[r²SCAN] LaAg2Al10 (Fmmm): elastic constant C44 = 44.9 GPa, elastic constant C55 = 29.2 GPa, elastic constant C66 = 48.8 GPa
[r2SCAN+rVV10] monoclinic In2ZrBr2Cl4 (C2/m): average net Bader charge per In atom = 0.83 e, average net Bader charge per Zr atom = 2.38 e, average net Bader charge per Br atom = -0.63 e, average net Bader charge per Cl atom = -0.69 e
[r²SCAN] monoclinic Sr3Cu3(PO4)4 (P2_1/c): hole effective mass along b = 1.7 mₑ, hole effective mass along the a axis = 39 mₑ
[r²SCAN] tetragonal ScTiAu4Ga2 (P4/mmm): occupation n_4s per Ga atom = 1.3, gallium 4s band centre (filled states only, Fermi level at zero) = -7.10 eV, occupation n_4p per Ga atom = 2.7, gallium 4p band centre (filled states only, Fermi level at zero) = -3.87 eV
[r2SCAN+rVV10] monoclinic In3Ga2Bi2 (C2/m): L* = 90, CIELAB a* (+ red, − green) = 0.00, CIELAB yellow-blue coordinate b* = -1, chroma in the CIE L*a*b* colour space = 1
[r2SCAN+rVV10] monoclinic Y6SnSb5 (C2/m), Mössbauer hyperfine parameters of 119Sn: isomer shift at Sn nuclei (CaSnO3 or SnO2 standard) = 1.96 mm/s, Mössbauer quadrupole splitting of tin = -0.13 mm/s, electric field gradient V_zz at Sn = 1.57 ×10²¹ V/m², η_Q(Sn) = 0.03
[r²SCAN] orthorhombic PtSe2 (Cmcm): elastic constant C11 = 200 GPa, elastic constant C12 = 64.3 GPa, elastic constant C13 = 30.5 GPa, elastic constant C22 = 83.7 GPa, elastic constant C23 = 25.4 GPa, elastic constant C33 = 210 GPa
[r²SCAN] monoclinic Cs2Tl2MgBr6 (C2/m): r2SCAN band gap without spin-orbit coupling = 3.55 eV
[r2SCAN+U+rVV10] NiO2F (P-1): E above hull = 151 meV/atom, crystallographic density D_x = 3.98 g cm⁻³
[r2SCAN+rVV10] Na3Tl3SnI8 (R-3m): mean Na Bader volume = 10.2 Å^3, mean Tl Bader volume = 33.5 Å^3, mean Sn Bader volume = 25.7 Å^3, mean I Bader volume = 52.5 Å^3
[HSE] orthorhombic CaSi6N8 (Imm2): calculated smallest direct band-gap energy E_g,dir = 4.83 eV, calculated E_gap with SO coupling = 4.44 eV
[r2SCAN+rVV10] rock-salt NdSb: average net Bader charge per Nd atom = 1.59 e, average net Bader charge per Sb atom = -1.59 e
[r2SCAN+U] zinc-blende CoO (F-43m): V/N = 11.9 Å^3/atom [experiment: CoO (Fm-3m): volume = 9.65 Å³/atom (diffraction)]
[r²SCAN] TiCu2Zn3 (P4/mmm): spectral width of the hyperbolic regime = 0.00 eV, interband ε_2 averaged over 800–2500 nm = 39
[r²SCAN] monoclinic BaY2Ge3O10 (P2_1/m): average net Bader charge per Ba atom = 1.67 e, average net Bader charge per Y atom = 2.29 e, average net Bader charge per Ge atom = 2.46 e, average net Bader charge per O atom = -1.36 e
[r2SCAN shifted to the HSE06 gap] Y2MnO2Se2 (C2/m): n_∞ = 2.45, high-frequency dielectric constant = 6.02, optical constant n at 589 nm = 2.58, long-wavelength birefringence = 0.195, optical birefringence at 589 nm = 0.254, Abbe number V_d = 14
[r2SCAN+rVV10] triclinic C10H20Cl2CuN4O10 (P-1): copper site moment = 0.68 Bohr magnetons
[r2SCAN+rVV10] monoclinic Cs2CePr2Se6 (C2/m): V/N = 36.9 Å^3/atom
[r²SCAN] orthorhombic SrMg6Sn6 (Immm): Re(ε) at 633 nm = -1.5, imaginary permittivity ε″ at 633 nm = 32
[r2SCAN+rVV10] As2Po (P-3m1): V/N = 25.9 Å^3/atom
[r²SCAN] cubic Hf6Pd7Ga16 (Fm-3m): D(E_F) = 0.16 per eV per atom
[r²SCAN] tetragonal CaCr4C4 (I4/m): elastic constant C11 = 303 GPa, elastic constant C12 = 103 GPa, elastic constant C13 = 150 GPa, elastic constant C33 = 285 GPa, elastic constant C44 = 126 GPa, elastic constant C66 = 97.9 GPa
[r²SCAN] MnPt5Sn (P4/mmm): interband part of Im ε(ω) at a photon energy of 0.5 eV = 38, interband part of Im ε(ω) at a photon energy of 0.75 eV = 37, interband part of Im ε(ω) at a photon energy of 1 eV = 35, interband part of Im ε(ω) at a photon energy of 1.25 eV = 34, interband part of Im ε(ω) at a photon energy of 1.5 eV = 38, interband part of Im ε(ω) at a photon energy of 2 eV = 29
[r²SCAN] orthorhombic Y4Rh3Si (Pmm2): G = 23.7 GPa, Young modulus = 65.6 GPa, Poisson coefficient = 0.38, crystallographic density D_x = 6.67 g cm⁻³, modulus of hydrostatic compression = 94.9 GPa, universal anisotropic index = 4.7